DFT (PBEsol) run on Sr2Cr2O5 [Pmmm, No. 47], ferromagnetic finished: V/N = 12.2 A^3/atom
r2SCAN meta-GGA run on Ni3PdSn3 [Cm, No. 8] finished: V/N = 16.6 A^3/atom
BLYP run on ZrVCu2Ge4 [P4mm, No. 99] finished: V/N = 16.6 A^3/atom
HSE06+D3 run on PbZnTe2 [R3m, No. 160] finished: V/N = 35.1 A^3/atom
r2SCAN+rVV10+SOC run on Si6H18F2N2Pd [C2/m, No. 12] finished: V/N = 11.4 A^3/atom
vdW-DF-cx run on CaSnS2 [P4/nmm], started as P21/m finished: V/N = 23.9 A^3/atom
DFT-LDA run on anatase-type SnO2 [I41/amd] finished: V/N = 13.3 A^3/atom [experiment: SnO2 (P42/mnm): volume = 11.92 Å³/atom (diffraction)]
r2SCAN meta-GGA run on ZnGaAlS4 [I-4, No. 82] finished: V/N = 20.9 A^3/atom
PET-MAD-S 1.6 (machine-learned potential) run on GeSi5 [P3m1, No. 156], +2.4% [11-20] uniaxial strain finished: V/N = 20.9 A^3/atom
HSE06 hybrid DFT run on CuGa2Te4 [I-42m, No. 121], initial space group I-42m finished: V/N = 29.4 A^3/atom
DFT-LDA run on Cs2MnF6 [P-3m1], +2% biaxial strain in the (0001) plane finished: V/N = 16.4 A^3/atom
optB88-vdW run on Sc2Y2GaN5 [R-3m] finished: V/N = 12.5 A^3/atom
r2SCAN+D3(BJ) run on C6FI2N3O6 [C2, No. 5], pressurized to 1 GPa finished: V/N = 15.0 A^3/atom
r2SCAN+D3(BJ) run on CBr3F3Ge [C2/m, No. 12], pressurized to 3 GPa finished: V/N = 20.0 A^3/atom
DFT (PBEsol) run on IrCu2Al4 [Cmmm, No. 65], pressurized to 6 GPa finished: V/N = 13.7 A^3/atom
DFT-LDA run on HfPdPb [F-43m, No. 216] finished: V/N = 20.9 A^3/atom
r2SCAN meta-GGA run on HfSe [P63/mmc] finished: V/N = 19.1 A^3/atom
vdW-DF2 run on Sr2FeNbO6 [I4/m] (remark: not the ground state) finished: V/N = 13.5 A^3/atom
DFT-LDA run on AgSnGaF6 [P3, No. 143] finished: V/N = 12.0 A^3/atom
DFT-LDA run on CuAlF4 [P-43m, No. 215] finished: V/N = 12.7 A^3/atom
r2SCAN+D3(BJ) run on Zr2NbReS8 [Imm2, No. 44], -0.75% [001] uniaxial strain finished: V/N = 20.2 A^3/atom
r2SCAN meta-GGA run on Zr2S [P63/mmc, No. 194], pressurized to 5 GPa finished: V/N = 19.7 A^3/atom
vdW-DF-cx run on Ti6IrBi [Pm-3, No. 200] finished: V/N = 16.5 A^3/atom
SG4 run on CaLaPTe [R3m, No. 160] finished: V/N = 28.8 A^3/atom